With HSE06, we obtain for tetragonal Bi2O2ICl (space group P4mm) a calculated band gap of 2.34 eV. Experiment gives Bi2O2ICl (alloy, P4/nmm) a band gap of 1.86 eV (optical absorption edge).

With r²SCAN, we obtain for Ca2ScAsO6 (space group R-3) a D_calc of 4.38 g cm⁻³ and an atomization energy per atom of 5.68 eV atom⁻¹.

With r²SCAN, we obtain for trigonal MgBe2N2 (magnesium beryllium nitride) (space group P-3m1) a V/N of 7.6 Å3/atom. As measured, it has a volume of 7.70 Å³/atom (diffraction).

With PET-OMAD, anharmonic (SCPH), static frequency at 300 K (on a structure that the potential relaxed and DFT didn't), we obtain for rhombohedral CaAg2HgCl6 (calcium silver mercury chloride) (space group R-3) (temperature: 300) a static ω(Γ) of the lowest optical branch at T = 300 K (SCPH, MLIP) of 27 cm-1.

With r²SCAN, we obtain for orthorhombic niobium dioxide fluoride (space group Pma2) a D_calc of 3.97 g cm⁻³ and an atomization energy per atom of 6.31 eV atom⁻¹. When NbO2F (cubic, Pm-3m) is measured, the density is 4 g/cm³ (298 K).

Calculations on tetragonal mercury dibromide (space group P4_2/nmc) with the Wannier-Mott model (on r²SCAN's masses and permittivity) yield a Wannier exciton Bohr radius a_X of 13.4 angstrom and an exciton binding energy E_b (Wannier–Mott model) of 0.119 eV.

Calculations on monoclinic TlCrSnS4 (thallium chromium tin sulfide) (space group P2/m) with r²SCAN+rVV10, averaged at 300 K yield an avg. m_h* of 0.53 m_e.

With r²SCAN+rVV10, we obtain for monoclinic Ga3I2Br (space group Cm) a V/N of 33.5 Å3/atom.

Calculations on rhombohedral BNT (space group R3) with HSE06 yield a calculated min. direct gap of 4.28 eV, a calculated energy gap including spin-orbit interaction of 3.89 eV, a D_calc of 6.01 g cm⁻³ and a signed distance to the hull of all other phases (positive above) of 16 meV per atom. When Na0.5Bi0.5TiO3 (alloy, R3c) is measured, the optical gap is 3.03 eV (ceramic, direct-gap Tauc extrapolation, UV-visible Tauc plot) and the optical gap is 3.03 eV (ceramic, direct-gap Tauc plot, UV-visible Tauc plot). When Na0.5Bi0.5TiO3 (alloy, rhombohedral perovskite, R3c) is measured, the density is 6.01 g/cm³ (ceramic, X-ray density, powder XRD Rietveld).

Calculations on trigonal In2Ga3Se3 (indium gallium selenide) (space group P-3) with r²SCAN+rVV10 yield a net magnetization of 0.00 μ_B/atom.

With HSE06, we obtain for monoclinic NaAlSi3O8 (space group C2) a calculated band gap of 6.81 eV.

Calculations on rhombohedral SrPdCl6 (strontium palladium chloride) (space group R-3m) with r²SCAN+rVV10 yield an electron band mass of 0.41 m_e.

Calculations on rhombohedral lithium bismuthate (space group R3c) with HSE06 yield a calculated band gap of 1.68 eV. In the lab, LiBiO3 (Pccn) shows an optical gap of 1.8 eV (diffuse reflectance).

Calculations on tetragonal LuAu2Si2 (lutetium gold silicide) (space group I4/mmm) with r²SCAN yield a frequency of the highest optical mode at q = 0 neglecting LO–TO splitting of 515 cm-1, a lowest optical phonon frequency of 37 cm-1 and a frequency of Lu vibrating in phase with its periodic images of 68 cm-1.

Calculations on tetragonal SrRuB (strontium ruthenium boride) (space group P4/nmm) with r²SCAN+rVV10 yield a net magnetization of 0.00 μ_B/atom.

Calculations on Cs2NaBiBr6 (space group I4/m) with HSE06 yield a calculated min. direct gap of 4.17 eV.

With r²SCAN, we obtain for Zn2GeSe4 (space group I-42m) a maximum eigenvalue of the hole effective-mass tensor of 0.94 m_e, a splitting between the top two valence bands at the VBM of 0.19 eV, a minimum CB to CB+1 separation ΔE_min around the CBM of 1.18 eV and a minimum VB1–VB2 splitting over states near the VBM of 0.00 eV.

Calculations on tetragonal Ni2BeP2 (nickel beryllium phosphide) (space group P-4m2) with r²SCAN yield a formation enthalpy of -0.21 eV atom⁻¹.

Calculations on CsCl-type caesium fluoride (space group Pm-3m) with r²SCAN+rVV10 yield a V/N of 23.3 Å3/atom. When CsF (Fm-3m) is measured, the volume is 27.11 Å³/atom (diffraction).

Calculations on orthorhombic Cs2TeSe2 (space group Immm) with HSE06 yield a calculated min. direct gap of 1.22 eV and a calculated energy gap including spin-orbit interaction of 1.16 eV.

With PBE, we obtain for B2 CaCd (space group Pm-3m) a formation enthalpy of -0.36 eV atom⁻¹.

Calculations on cubic CsNaHfF6 (cesium sodium hafnium fluoride) (space group F-43m) with HSE06 yield a calculated band gap of 9.58 eV.

Calculations on monoclinic yttrium dititanate (space group P2_1) with a learned potential, on a structure that the potential relaxed and DFT didn't yield a volume after relaxation with a machine-learning interatomic potential instead of DFT of 11.53 Å3/atom, a MLIP formation energy (MLIP-relaxed structure, no DFT relaxation) of -3.684 eV atom⁻¹ and a MLP-predicted formation energy with respect to competing phases for a structure relaxed by the MLP only, without DFT of -25 meV per atom. When Y2Ti2O7 (Fd-3m) is measured, the volume is 11.70 Å³/atom (293 K, diffraction) and the formation enthalpy is -3870 kJ/mol (powder, 298.15 K, oxide melt solution calorimetry).

With r²SCAN, we obtain for SrYPt2Sb2 (space group P-3m1) a resistivity ρ at 300 K of 34.1 μΩ-cm.

With r²SCAN, we obtain for Sc2PtAu (space group P4/mmm) a hyperbolic bandwidth of 0.00 eV, a C*_ab of 30, a CIE L* of 70, a CIELAB red–green component of 11, a b* value of 28 and a minimum plasma energy over polarizations of 4.78 eV.

With r²SCAN+rVV10, we obtain for trigonal gallium germanium telluride (space group P-3m1) a V/N of 29.6 Å3/atom.

Calculations on tetragonal intermetallic AgTl2 (space group I4/mcm) with r²SCAN yield a net magnetization of 0.00 μ_B/atom.

With r²SCAN+rVV10, we obtain for rhombohedral KHf2(AsO4)3 (space group R-3c) a net magnetization of 0.00 μ_B/atom.

Calculations on LiBeB4N5 (space group Pbcm) with HSE06 yield a calculated min. direct gap of 5.20 eV.

Calculations on SmAuSb2 (space group P4/nmm) with r²SCAN+rVV10 yield a formation enthalpy of -0.79 eV atom⁻¹.

With r²SCAN+D3, we obtain for rhombohedral Na3NbSeS3 (space group R3m) a V/N of 22.8 Å3/atom.

Calculations on tetragonal LiPHF5 (space group P4/n) with HSE06 yield a calculated min. direct gap of 9.77 eV.